Computed values

Crystal	Space group	Case	observed	Method	Volume [Å³ per atom]
Zr3SeS5	R3	+0.5% biaxial strain in the (0001) plane	-	PET-OMAD-S+D3(BJ) (machine-learned potential)	21.0
PdNiIn2	Fm-3m	-	-	r2SCAN	16.4
A15 Zr3Au	Pm-3n	-	volume 20.64 Å³/atom (diffraction)	SCAN	20.6
Sn3GeSi2	P-1	-	-	PET-MAD-S 1.6 (machine-learned potential)	27.4
Ti4Ni4In2SbP	I-4	-	-	r2SCAN	16.2
In3Al2P3As2	Imm2	-	-	PBEsol+D3(BJ)	24.1
ScZrRuZn	F-43m	-	-	revTPSS	17.2
lead diselenide (PbSe2)	I4/mcm	-0.75% (001) biaxial strain	-	GFN1-xTB (tight binding)	23.2
Al2BP3	P3m1	-	-	r2SCAN	17.6
In6Te3Se2S	P1	-	-	SevenNet-l3i5+D3(BJ) (machine-learned potential)	29.4
CrCu4In	F-43m	-	-	LDA	12.8
Sr3CaO4	Pm-3m	ε_[001] = -0.5%, uniaxial	-	rigid-ion Morse (force field)	16.1